Computed values

hexagonal MoCo3B2 (No. 191), at the lattice parameters of NbCo3B2 by HSE12s -> computed E_g 0.00 eV
trigonal SrTiV2O8 (No. 147), at the lattice parameters of SrGeV2O8 by r2SCAN meta-GGA -> computed E_g 3.15 eV
triclinic Li2InGaSe2Te2 (No. 1) by HSE06 hybrid DFT -> computed E_g 1.15 eV
tetragonal Ca3HfTiO7 (No. 107), at 16 GPa by evGW0@r²SCAN -> computed E_g 4.41 eV
β-stannous sulfide, +2% (010) biaxial strain, out-of-plane dimension fixed by mBJ -> computed E_g 1.11 eV [expt.: unstrained SnS (orthorhombic, Pnma): band gap 1.07 eV (ceramic)]
orthorhombic ScNiO3 (No. 62), ferromagnetic (010) sheets with alternating magnetization by HSE06 hybrid DFT -> computed E_g 1.68 eV
AuAgCu2In2 (P3m1) by GGA-PBEsol -> computed E_g 0.00 eV
tetragonal B7N4P3 (No. 119), under uniaxial strain of +1% in the [100] direction by mBJ -> computed E_g 1.58 eV
monoclinic Ni3Co7 (No. 12) by SOGGA11 -> computed E_g 0.00 eV
cubic Mg6PbO8 (No. 225) by HSE06 hybrid DFT -> computed E_g 3.93 eV
monoclinic Al5Ga3P4As4 (No. 8) by CAM-B3LYP -> computed E_g 3.60 eV
cubic calcium fluoride hydride (No. 215) by DSH -> computed E_g 6.61 eV